{"formula": "SnSiO4", "sg": "P21/c", "case": "+1% uniaxial strain along [100]", "xc": "rigid-ion Morse (force field)", "cell volume per atom [A^3/atom]": 10.1}
{"formula": "HfZr₂NbN₄", "sg": "R3m", "xc": "DFT-PBEsol", "lattice constant a [Å]": 3.180, "lattice constant c [Å]": 31.09, "calculated density [g/cc]": 9.329, "mean nearest-neighbor separation [Å]": 2.233, "minimum first-shell distance around Nb [Å]": 2.214, "first-shell Nb bond distance (max.) [Å]": 2.242}
{"formula": "TiSn₂Se₆", "case": "nanosheet, uniaxial strain ε_xx = +3%, x ∥ shortest lattice vector", "xc": "DFT-PBE", "in-plane lateral strain [%]": -1.357}
{"formula": "beryllium", "sg": "P6₃/mmc", "xc": "vdW-DF", "remark": "doubtful", "lowest q = 0 optical phonon frequency ν_opt (minus sign if imaginary) [cm^-1]": 488.6}
{"formula": "Ni₄GeSi₃", "sg": "P2₁", "case": "ε_biax = -3% in the (001) plane", "xc": "DFT-PBEsol", "lattice constant a [Å]": 5.049, "lattice parameter b [Å]": 5.428, "lattice constant c [Å]": 6.986, "calculated density [g/cc]": 6.794, "mean nearest-neighbor separation [Å]": 2.273, "minimum first-shell distance around Si [Å]": 2.251}
{"formula": "TaMo₇", "sg": "P2/m", "xc": "DFT-r2SCAN", "density of states within about 0.2 eV of the Fermi energy [states/eV per atom]": 0.519}
{"formula": "β-silicon nitride", "case": "at 3 GPa", "xc": "DFT-PBEsol", "cell volume per atom [A^3/atom]": 10.4, "measured": "Si3N4 (P63/m) at ambient pressure: volume = 10.40 Å³/atom (295 K, diffraction)"}
{"formula": "MgCd₂ZnSe₄", "sg": "P1", "xc": "DFT-r2SCAN", "formation energy [eV/atom]": -0.94}
{"formula": "Sn₂GeSi₅", "sg": "Cmm2", "xc": "DFT-PBE", "formation energy [eV/atom]": 0.11}
{"formula": "C54 TiSi2", "sg": "Fddd", "xc": "DFT-r2SCAN", "density of states within about 0.2 eV of the Fermi energy [states/eV per atom]": 0.342}
{"formula": "Mo", "sg": "Im-3m", "xc": "WC", "cell volume per atom [A^3/atom]": 15.5, "measured": "volume = 15.57 Å³/atom (diffraction)"}
{"formula": "TaNbAl6", "sg": "C2/m", "case": "C2/m order with 83% unlike pairs", "xc": "DFT-PBE", "remark": "doubtful: it includes the strain energy of another functional's geometry", "formation energy [eV/atom]": -0.38}